Simulation summary

formula; symmetry; system; theory; remark; result; experimental value
YCI; -; atomically thin sheet, +1% uniaxial strain along the shortest lattice vector; DFT (PBE); -; transverse strain in the plane -0.151 %; -
ZrSi₃C₂Ge₂; R3m; at 10 gigapascals; DFT (PBEsol); -; "lattice constant a 2.995 Å; lattice constant c 42.73 Å; density 5.173 g/cm³; mean distance to the nearest neighbour 2.088 Å; shortest distance from Ge to its first shell of neighbours 2.413 Å; longest distance from Ge to its first shell of neighbours 2.604 Å"; -
beta-InSe; -; +1.6% biaxial strain in (0001), no Poisson relaxation; MACE-MPA-0+D3(BJ) (machine-learned potential); without LO-TO splitting; highest zone-center phonon 214 cm⁻¹; unstrained InSe (P63/mmc): highest zone-centre phonon 227 cm⁻¹ (micro-Raman at room temperature)
ThCo₂Ge₂; P4/nmm; collinear AFM, moments changing sign from one (110) plane to the next; DFT-LDA; -; "density of states within about 0.2 eV of the Fermi level 0.914 states/eV per atom; energy relative to the ferromagnetic start 0.01 meV per Co atom"; -
GaSb; -; +1.5% strain applied along the [110] axis; DFT (PBE); -; "energy relative to the unstrained cell 1.353 meV/atom; uniaxial stress, positive in tension 1.052 GPa"; -
orthorhombic FeB₄; -; at 5 gigapascals; PET-OMAD-S (machine-learned potential); -; volume 6.9 Å³ per atom; FeB4 (Pnnm) at ambient pressure: volume 7.28 Å³/atom (diffraction)
Hf5SnN6; C2/m; +2.4% biaxial strain in the (010) plane; MACE-MPA-0 (machine-learned potential); -; "energy relative to the unstrained cell 9.715 meV/atom; mean in-plane stress, positive in tension 5.393 GPa"; -
YSc₂Al₂P₅; R3m; -; r2SCAN meta-GGA; -; density of states within about 0.2 eV of the Fermi level 0.107 states/eV per atom; -
InAlO₃; Cm; (001) biaxial strain, ε = -3%; PBE0@PBE; -; computed smallest direct gap 4.260 eV; -
LiNbO₃; C2/m; -; DFT (PBEsol); -; lowest optical phonon at the zone centre (negative if imaginary) 66.68 cm⁻¹; -
PdAgCuBi; P3m1; -; DFT (PBE); -; density of states within about 0.2 eV of the Fermi level 0.393 states/eV per atom; -
Ge₂SeTe; Cm; ordered, space group Cm, 50% unlike pairs; PET-OMat-S (machine-learned potential); -; energy relative to the Cm order with 39% unlike pairs -4.868 meV/atom; -
PdPb4; Ccce; -1% uniaxial strain along [010]; MACE-MPA-0 (machine-learned potential); -; volume 28.5 Å³ per atom; -
WMoO₆; -; atomically thin sheet; DFT (PBE); -; computed band gap 1.06 eV; -
Sn2GeSiO8; R3m; -; LAK; doubtful; hole mass (harmonic mean over directions) 2.834 m_e; -
Ba₂SnTiO₆; P4/mmm; (001) biaxial strain, ε = -1%; HSE06 hybrid DFT; -; computed band gap 3.22 eV; -
CsBe2BO3F2; R32; at 5 GPa; DFT (PBEsol); -; computed band gap 6.66 eV; CsBe2BO3F2 (R32) at ambient pressure: optical gap 8.23 eV (UV absorption edge)
AuPTe₂O₈; P2; -; DFT (PBEsol); -; computed smallest direct gap 0.446 eV; -
L12 YAl3; Pm-3m; -; PET-MAD-S 1.6 (machine-learned potential); -; "longitudinal speed of sound in a polycrystal 6.360 km/s; transverse speed of sound in a polycrystal 4.018 km/s; elastic Debye temperature 491.6 K"; -
Li₄Nb₃Mn₃Te₂O₁₆; Cm; -1.2% strain applied along the [010] axis; DFT (PBE); not the ground state; "largest spin moment on one atom 3.996 μB; energy relative to the unstrained cell 2.354 meV/atom; uniaxial stress, positive in tension -1.088 GPa"; -
InAl3C3; P-6m2; -; PET-MAD-S 1.6 (machine-learned potential); -; "elastic constant C11 234.4 GPa; elastic constant C12 110.8 GPa; elastic constant C13 46.49 GPa; elastic constant C33 273.2 GPa; elastic constant C44 -3.11 GPa"; -
BaLaAlO₄; I4mm; -; DFT (PBEsol); -; formation energy -3.20 eV per atom; -
NaBeSb; P63/mmc; -0.8% biaxial strain in the (0001) plane; HSE06@PBE; -; computed band gap 1.42 eV; -
MgHf2O5; Cmcm; +0.75% uniaxial strain along [001]; DFT (PBE); -; computed band gap 5.06 eV; -
Mg₃ZnO₄; P4/mmm; -; SevenNet-l3i5 (machine-learned potential); -; volume 9.8 Å³ per atom; -
ZrHf₃N₄; R3̄m; lattice parameters set to ZrTi₃N₄ values; DFT (PBE); -; "mean distance to the nearest neighbour 2.162 Å; mean distance from the Hf site to its 6 nearest neighbours 2.162 Å"; -
CuAu-I ordered InGaAs₂; P4̄m2; -; HSE06 hybrid DFT; -; computed smallest direct gap 0.397 eV; Ga0.5In0.5As (alloy, F-43m): band gap 0.75 eV
LiNiO₂; C2/m; -; DFT (PBEsol); doubtful; longest distance from Ni to its first shell of neighbours 2.101 Å; -
ZrSSe; P3m1; -; PBE+D3(BJ); -; "density 4.851 g/cm³; mean distance to the nearest neighbour 2.598 Å; lattice constant a 3.685 Å; lattice constant c 5.886 Å; mean distance from the Zr site to its 6 nearest neighbours 2.622 Å"; -
MoSn4S10; P-3m1; at 4 GPa; rVV10; -; change in volume -8.192 %; -
In₂GaAlS₆; P6̄m2; -; PBE+D3(BJ); -; computed smallest direct gap 0.391 eV; -
Co₄AlSiO₈; F4̄3m; -1.2% strain applied along the [111] axis; DFT (PBE); -; "density of states within about 0.4 eV of the Fermi level 0.588 states/eV per atom; spin polarisation near the Fermi level -87.79 %; largest spin moment on one atom 2.613 μB; energy relative to the unstrained cell 0.818 meV/atom; uniaxial stress, positive in tension -2.377 GPa"; -